First-principles data

According to r²SCAN, cubic Te (tellurium) (Pm-3m) has an atomic volume of 32.5 A^3/atom. When Te (P3121) is measured, the volume is 34.00 Å³/atom (diffraction).

At the GGA-PBEsol level, rhombohedral Bi2RuFeO6 (R3) ((0001) in-plane biaxial strain of +3%, no out-of-plane cell relaxation) shows a magnetic moment of 0.38 Bohr magnetons per atom.

According to GGA-PBEsol, monoclinic ordered Zr0.25Ti1.75N (Cm) (under biaxial strain of -1% in the (001) plane) has a unit-cell parameter a of 9.842 Å, a lattice parameter b of 6.023 Å, a length of lattice vector c of 5.023 Å, a ρ of 5.381 g cm⁻³, an average nearest-neighbor distance of 2.057 Å and a shortest bond length from Zr to its first coordination sphere of 2.172 Å.

At the PBE+D3(BJ) level, monoclinic ZrCl4 (zirconium tetrachloride) (P2/c) (under uniaxial strain of -3% in the [100] direction) shows a longest center-to-vertex distance in the Cl coordination polyhedron of 2.682 Å and a mean ε_trans of 1.147 %.

According to r²SCAN, a two-dimensional crystal of TaMoSe3Te (biaxial in-plane strain ε = +1%) (remark: doubtful) has a work function φ of 5.57 eV.

According to PET-OMAD-S (machine-learned potential), CsCl-type RbI (Pm-3m) has a modulus of rigidity (Hill average) of 7.09 GPa, a VRH Young's modulus of 18.02 GPa, a single-crystal elastic constant C11 of 27.74 GPa, a single-crystal elastic constant C12 of 5.70 GPa, a single-crystal elastic constant C44 of 5.24 GPa and a Poisson's ratio (Voigt–Reuss–Hill average) of 0.270. Experiment gives RbI (NaCl structure, Fm-3m) a shear modulus of 5.03 GPa (polycrystal, 298 K, Voigt-Reuss-Hill average of single-crystal constants, from single-crystal elastic constants) and a Young's modulus of 13.04 GPa (polycrystal, 298 K, Voigt-Reuss-Hill average of single-crystal constants, from single-crystal elastic constants). Experiment gives RbI (rock salt, Fm-3m) a Poisson's ratio of 0.298 (300 K, Hill average of measured single-crystal constants, ultrasonic pulse).

At the SevenNet-l3i5 (machine-learned potential) level, rhombohedral La2HgSnO6 (R-3) shows a ΔH_f of -2.21 eV atom⁻¹.

According to PET-OMAD-S (machine-learned potential), tetragonal TaTiC2 (P4/mmm) has a modulus of rigidity (Hill average) of 171.1 GPa, a VRH Young's modulus of 423.9 GPa, a single-crystal elastic constant C11 of 489.2 GPa, a single-crystal elastic constant C12 of 217.1 GPa, a single-crystal elastic constant C13 of 100.0 GPa and a single-crystal elastic constant C33 of 623.7 GPa.

At the SevenNet-0 (machine-learned potential) level, cubic ScGaO3 (Pm-3m) shows a lowest zone-centre optic mode frequency (negative when imaginary) of -215.3 cm⁻¹.

According to PET-OMat-S (machine-learned potential), Cr2Nb2C3Si (P3m1) has a bulk modulus K of 209 GPa.

At the GGA-PBEsol level, wurtzite AlN (P63mc) (+2% uniaxial strain along [0001]) shows a static ε_r of 8.8. Experiment gives unstrained AlN (P63mc) a static permittivity of 8.9.

At the GGA-PBEsol level, trigonal NiCu7In4 (P-3m1) shows an atomic volume of 14.2 A^3/atom.